Computed values

According to G₀W₀@r2SCAN, Y2ScN3 (P-3m1) (start: r²SCAN) has a least direct gap by G0W0 from r2SCAN of 1.71 eV and an excess of the least direct gap over the band gap by G0W0 from r2SCAN of 0.62 eV.

According to G₀W₀@r2SCAN, wurtzite-derived Mg₂SbN₃ (start: r²SCAN) has a least direct gap by G0W0 from r2SCAN of 3.08 eV and an excess of the least direct gap over the band gap by G0W0 from r2SCAN of 0.00 eV.

At the G₀W₀@r2SCAN level, tetragonal Ga₂GeTe (I4̄2d, no. 122) (start: r²SCAN) shows a least direct gap by G0W0 from r2SCAN of 0.98 eV and an excess of the least direct gap over the band gap by G0W0 from r2SCAN of 0.00 eV.

At the G₀W₀@r2SCAN level, KNaPrNbO5 (P4/nmm) (start: r²SCAN) (remark: 4f levels left out) shows a least direct gap by G0W0 from r2SCAN of 5.50 eV and an excess of the least direct gap over the band gap by G0W0 from r2SCAN of 0.00 eV.

At the G₀W₀@r2SCAN level, orthorhombic CdSiAsP (I2₁2₁2₁, no. 24) (start: r²SCAN) shows a least direct gap by G0W0 from r2SCAN of 1.98 eV and an excess of the least direct gap over the band gap by G0W0 from r2SCAN of 0.00 eV.

According to G₀W₀@r2SCAN, tetragonal Hg₂GeSiP₄ (I4̄, no. 82) (start: r²SCAN) has a least direct gap by G0W0 from r2SCAN of 1.45 eV and an excess of the least direct gap over the band gap by G0W0 from r2SCAN of 0.00 eV.

According to G₀W₀@r2SCAN, orthorhombic Sb₄Se₃S₃ (Pmc2₁, no. 26) (start: r²SCAN) has a least direct gap by G0W0 from r2SCAN of 1.64 eV and an excess of the least direct gap over the band gap by G0W0 from r2SCAN of 0.11 eV. Experiment gives Sb4Se3S3 (alloy, Pnma) a band gap of 1.33 eV (nanostructure, optical absorption).

At the G₀W₀@r2SCAN level, hexagonal DyHI₂ (P6₃/mmc, no. 194) (start: r²SCAN) (remark: 4f levels left out) shows a least direct gap by G0W0 from r2SCAN of 4.70 eV and an excess of the least direct gap over the band gap by G0W0 from r2SCAN of 0.26 eV.

According to G₀W₀@r2SCAN, orthorhombic scandium aluminum nitride ScAlN₂ (Pmc2₁, no. 26) (start: r²SCAN) has a least direct gap by G0W0 from r2SCAN of 4.56 eV and an excess of the least direct gap over the band gap by G0W0 from r2SCAN of 0.03 eV.

According to G₀W₀@r2SCAN, rhombohedral yttrium indium selenide YInSe₂ (R3̄m, no. 166) (start: r²SCAN) has a least direct gap by G0W0 from r2SCAN of 2.71 eV and an excess of the least direct gap over the band gap by G0W0 from r2SCAN of 1.04 eV.

According to G₀W₀@r2SCAN, monoclinic Lu₂Ge₂O₇ (C2/m, no. 12) (start: r²SCAN) has a least direct gap by G0W0 from r2SCAN of 6.66 eV and an excess of the least direct gap over the band gap by G0W0 from r2SCAN of 0.04 eV.

According to G₀W₀@r2SCAN, monoclinic Ag₂HgSiTeSe₃ (Cm, no. 8) (start: r²SCAN) has a least direct gap by G0W0 from r2SCAN of 0.91 eV and an excess of the least direct gap over the band gap by G0W0 from r2SCAN of 0.04 eV.